Computed values

Q: What does PBEsol give for CdAsP (C2, no. 5) (at 2 GPa)?
A: The volume per atom is 19.8 Å³/atom.

Q: What does PBEsol give for In₃Al₄AsP₆ (R3m, no. 160)?
A: The formation energy per atom is -0.37 eV per atom.

Task: estimate the rev-vdW-DF2 result for Mn2Fe5Ni3 (P2/m) (remark: doubtful).
Answer: electronic density of states near the Fermi level (within about 0.2 eV) 1.021 states/eV per atom, spin polarisation of the electronic states near the Fermi level -6.25 % and maximum local spin moment 2.415 Bohr magnetons

Q: What does LDA give for ZnSe (R3̄m, no. 166)?
A: The volume per atom is 23.9 Å³/atom.
In experiments on ZnSe (F-43m), the volume is 22.76 Å³/atom (diffraction).

Task: estimate the MS2 result for MoInO₄ (Cmmm, no. 65).
Answer: magnetic moment per atom 0.17 μ_B/atom

Task: estimate the PBEsol result for ZnIn₅ (Cmmm, no. 65).
Answer: volume per atom 23.7 Å³/atom

Q: What does LDA give for C14H14N4O4 (P-1) (remark: doubtful)?
A: The electron effective mass m* is 3.92 m_0.

Task: estimate the LDA result for PuRu₃C (Pm3̄m, no. 221).
Answer: magnetic moment per atom 0.76 μ_B/atom